Calculated properties

ordered Mg0.5Zn0.5O (R-3m), substitutional Ga impurity at the Zn site, 1 in every 7 substituted / DFT (PBE) / theoretical widest gap near the Fermi level: 2.127 eV / theoretical gap between filled and empty levels: 0.000 eV; vs experiment: Mg0.5Zn0.5O (alloy): band gap = 4.5 eV (film)
H4FeO2Cl2 (C2/m) / DFT (PBE) (remark: doubtful) / lattice constant a: 8.361 Å; vs experiment: a = 7.352, b = 8.561, c = 3.637 Å (298 K, X-ray powder diffraction, on the paper's own axes)
ordered In0.8Ga0.2As0.8Sb0.2 (R3m) / DFT (PBEsol) / lattice constant a: 4.309 Å / lattice constant c: 52.71 Å / density: 5.585 g/cm³ / mean distance to the nearest neighbour: 2.600 Å / shortest distance between two atoms: 2.455 Å
TaMn (Cmmm) / DFT (LDA) / net moment: 0.17 μB/atom
B2 AuZn (Pm-3m), neutral antisite Zn on the Au sublattice, simulation box of 32 atoms / DFT (r2SCAN) / density of states within about 0.4 eV of the Fermi level: 0.222 states/eV per atom
PtNi3Si4 (Pm), neutral Ni vacancy (site 3 of 3), 32-site supercell, all Δμ = 0 relative to the elemental phases / DFT (PBE) / defect formation energy: 1.80 eV
ordered Sb2Se1.5Te1.5 (C2/m), atomically thin sheet, 1 layer thick / PBE+D3(BJ) / cleavage energy: 0.44 J/m2
rhombohedral perovskite CsGeBr3 (11-20) surface, 4.0 Å thick film / DFT (PBE) / ionization energy: 5.74 eV
AgIn (100) surface (C2/m), 14.3 Å thick film / DFT (r2SCAN) / theoretical band gap: 0.00 eV
Ta2PdS6 (C2/m), neutral native Pd interstitial, simulation box of 27 atoms / DFT (LDA) / density of states within about 0.4 eV of the Fermi level: 0.231 states/eV per atom
rock-salt AgCl (Fm-3m), (001) surface, 21.8 Å film / DFT (PBEsol) / surface energy: 0.20 J/m2
Si2N2O (Cmc21), Al substituting for Si, 1 in 12 / PET-OMat-S (machine-learned potential) (remark: doubtful: the cell isn't fully relaxed) / substitution energy: 0.56 eV